DFT results

B2 NaCl in #221
functional: PET-OMat-S+D3(BJ) (machine-learned potential)
formation energy: -1.95 eV per atom
expt.: NaCl (cubic, Fm-3m): formation enthalpy -411.3 kJ/mol (298 K)

orthorhombic ordered Ba0.5Sr0.5Hf0.5Zr0.5O3 in #47, +2.25% shear strain between [001] and [010]
functional: MACE-MPA-0 (machine-learned potential)
remark: doubtful: the cells may differ in a second way, such as a distortion that only some of them made, so their differences needn't come from the stated change
energy relative to the unstrained cell: -1.253 meV/atom
shear stress: 1.655 GPa

monoclinic InCu7O4 in #10, +1.5% biaxial strain in the (100) plane
functional: PBE
lattice constant a: 4.314 Å
lattice constant b: 6.029 Å
lattice constant c: 6.935 Å
density: 5.830 g/cm³
mean distance to the nearest neighbour: 1.924 Å
shortest distance from Cu to its first shell of neighbours: 1.858 Å

rhombohedral ScLaBiFeO6 in #146, -1.5% uniaxial strain along [0001]
functional: r²SCAN
remark: not the ground state
largest spin moment on one atom: 3.860 μB
energy relative to the unstrained cell: 1.152 meV/atom
uniaxial stress, positive in tension: -1.945 GPa

HfSn2S5Se, sheet, -0.75% biaxial strain in its plane
functional: r²SCAN
remark: doubtful
ionization potential: 6.61 eV

HfSiC2 in P63mc, -1.5% uniaxial strain along [11-20]
functional: HSE06@PBE
calculated smallest direct gap: 1.721 eV

tetragonal Sb2S2Te in #139, at 2 GPa
functional: PBEsol
remark: doubtful
density of states within about 0.2 eV of the Fermi level: 0.126 states/eV per atom

MgCaZnO3 in P3m1
functional: MACE-MPA-0 (machine-learned potential)
remark: without LO-TO splitting
highest zone-center phonon frequency: 547 cm⁻¹

B2 MgLi in #221
functional: PBE
density of states within about 0.2 eV of the Fermi level: 0.415 states/eV per atom
mean Fermi velocity: 9.204 10⁵ m/s

trigonal ordered Si0.5Ge0.5 in #156
functional: GFN1-xTB (tight binding)
volume: 23.0 Å³ per atom

trigonal ordered CuS0.75Se0.25 in #156
functional: MACE-MPA-0 (machine-learned potential)
formation energy: -0.18 eV per atom

hexagonal B6N5P in #187
functional: PET-OMat-S+D3(BJ) (machine-learned potential)
remark: without LO-TO splitting
highest zone-center phonon frequency: 1764 cm⁻¹

trigonal HfNb2N3 in #164, on the lattice of HfZr2N3
functional: PBEsol
mean distance to the nearest neighbour: 2.259 Å
mean distance from the Nb site to its 6 nearest neighbours: 2.269 Å

rhombohedral TaSiC2 in #160
functional: WC
calculated band gap: 0.00 eV

hexagonal ordered Si0.5Sn0.5 in #187
functional: PBEsol
bulk modulus: 62 GPa

trigonal Hf3CN2 in #164
functional: PBEsol
density: 13.69 g/cm³
mean distance to the nearest neighbour: 2.258 Å
lattice constant a: 3.208 Å
lattice constant c: 15.66 Å
mean distance from the Hf site to its 6 nearest neighbours: 2.266 Å

rhombohedral PbAl2ZrO6 in #155, at 4.5 GPa
functional: PBEsol
lattice constant a: 5.259 Å
lattice constant c: 12.74 Å
density: 7.316 g/cm³
mean distance to the nearest neighbour: 1.957 Å
mean distance from the Pb site to its 3 nearest neighbours: 2.383 Å

CaMn2Zn3 in P6/mmm
functional: PBE
largest spin moment on one atom: 3.360 μB

cubic ordered BaZr0.5Ti0.5O3 in #225
functional: BLYP
volume: 14.6 Å³ per atom

tetragonal Mg4CGe in #123
functional: PBE
remark: without LO-TO splitting
highest zone-center phonon frequency: 392 cm⁻¹

KLiBi2O6 in R32, -2% uniaxial strain along [1-100]
functional: LDA
energy relative to the unstrained cell: -17.06 meV/atom
uniaxial stress, positive in tension: -3.735 GPa

brookite TiO2 in Pbca, -1.5% uniaxial strain along [010]
functional: PET-OMAD-S+D3(BJ) (machine-learned potential)
volume: 10.4 Å³ per atom
expt.: unstrained TiO2 (Pbca): volume 10.72 Å³/atom (diffraction)

trigonal ScGa3Al2N6 in #156
functional: PBE
volume: 11.9 Å³ per atom

orthorhombic LuSc2N3 in #71
functional: PBE
lattice constant a: 3.254 Å
lattice constant b: 4.615 Å
lattice constant c: 9.767 Å
density: 6.949 g/cm³
mean distance to the nearest neighbour: 2.273 Å